Simulation summary

As measured, unstrained Si3N4 (P63/m) has an electronic permittivity of 4. PBE predicts that beta-Si3N4 in P63/m (-1.5% biaxial strain in the (0001) plane) has a lowest optical phonon at the zone centre (negative if imaginary) of 166.0 cm⁻¹ and a mean electronic relative permittivity of 4.254.
Stillinger-Weber (force field) gives orthorhombic Cd$_{4}$HgS$_{5}$ in Imm2 ((001) in-plane biaxial strain of +2%) a lowest optical phonon at the zone centre (negative if imaginary) of 66.13 cm⁻¹.
PBEsol predicts that orthorhombic SnSiO$_{4}$ in Cmmm (+2.25% [001]/[010] shear strain) has a lowest optical phonon at the zone centre (negative if imaginary) of 135.4 cm⁻¹, a mean electronic relative permittivity of 4.081 and a long-wavelength refractive index (mean over directions) of 2.020.
PET-OMAD-S (machine-learned potential) predicts that AgCuGa in I4mm has a lowest optical phonon at the zone centre (negative if imaginary) of 117.1 cm⁻¹.